First-principles data

Task: estimate the DFT-PBEsol result for RuSc$_2$ [Fd$\bar{3}$m].
Answer: heat of formation -0.37 eV atom⁻¹

Task: estimate the r2SCAN+rVV10 result for (H3O)2HfF6 [P-3m1].
Answer: heat of formation -2.25 eV atom⁻¹

Task: estimate the DFT (r2SCAN) result for AlZnTi$_2$ [P4/mmm].
Answer: heat of formation -0.36 eV atom⁻¹

Q: What does r2SCAN+rVV10 give for BaMg(CO3)2 [R-3c]?
A: The heat of formation is -2.38 eV atom⁻¹.
In the lab, it shows a formation enthalpy of -2351 kJ/mol (298.15 K, temperature dependence of the solubility product).

Task: estimate the r2SCAN+rVV10 result for ZrCd$_3$Ag$_8$Ge$_4$Te$_{12}$Se$_4$ [Cm].
Answer: heat of formation -0.21 eV atom⁻¹

Q: What does r2SCAN+rVV10 give for Y$_4$PbTe$_3$ [I4/mmm]?
A: The heat of formation is -1.42 eV atom⁻¹.

Task: estimate the DFT (r2SCAN) result for Ga$_2$Ce$_5$Ge [I4/mcm].
Answer: heat of formation -0.58 eV atom⁻¹

Task: estimate the r2SCAN+rVV10 result for MgLi$_4$Sb$_2$ [R$\bar{3}$m].
Answer: heat of formation -0.67 eV atom⁻¹

Task: estimate the r2SCAN+rVV10 result for Ca7Ga3N2 [Cmmm].
Answer: heat of formation -0.73 eV atom⁻¹

Task: estimate the DFT (r2SCAN) result for ZnTa$_8$Zr$_7$C$_{16}$ [P$\bar{1}$].
Answer: heat of formation -0.75 eV atom⁻¹

Q: What does r2SCAN+U give for WAlO$_4$ [C2/m]?
A: The heat of formation is -2.67 eV atom⁻¹.

Q: What does DFT (r2SCAN) give for Hf$_2$CAs [P6$_3$/mmc]?
A: The heat of formation is -1.10 eV atom⁻¹.

Task: estimate the DFT (r2SCAN) result for NiSbS$_3$ [C2/m].
Answer: heat of formation -0.15 eV atom⁻¹

Task: estimate the DFT (r2SCAN) result for AlTi$_4$Ge$_7$ [I$\bar{4}$m2].
Answer: heat of formation -0.45 eV atom⁻¹

Task: estimate the optB86b-vdW result for BS [P6$_3$/mmc].
Answer: heat of formation -0.46 eV atom⁻¹

Q: What does r2SCAN+rVV10 give for Ga$_3$Rb [I$\bar{4}$m2]?
A: The heat of formation is -0.23 eV atom⁻¹.

Task: estimate the DFT (r2SCAN) result for Rh2Pd3 [R-3m].
Answer: heat of formation 0.03 eV atom⁻¹

Task: estimate the HSE06+D3 result for KTaOCl4 [C2].
Answer: heat of formation -2.04 eV atom⁻¹

Task: estimate the DFT (r2SCAN) result for kesterite SnZnCu$_2$Se$_4$ [I$\bar{4}$].
Answer: heat of formation -0.48 eV atom⁻¹
As measured, it has a formation enthalpy of -391.91 kJ/mol (298 K, calorimetry from elements).

Q: What does r2SCAN+rVV10 give for CaBaSb$_4$ [Pm]?
A: The heat of formation is -0.81 eV atom⁻¹.

Q: What does DFT (r2SCAN) give for WScN$_3$ [Cc] (nonmagnetic calculation)?
A: The heat of formation is -1.11 eV atom⁻¹.

Q: What does DFT (r2SCAN) give for Cu$_6$Ge [R$\bar{3}$]?
A: The heat of formation is 0.01 eV atom⁻¹.

Q: What does r2SCANh give for SnS$_2$ [Fd$\bar{3}$m]?
A: The heat of formation is -0.49 eV atom⁻¹.
In the lab, SnS2 (P-3m1) shows a formation enthalpy of -150 kJ/mol (298 K, thermochemical tables).

Q: What does DFT (r2SCAN) give for Ni$_3$Ca [P6$_3$/mmc]?
A: The heat of formation is -0.04 eV atom⁻¹.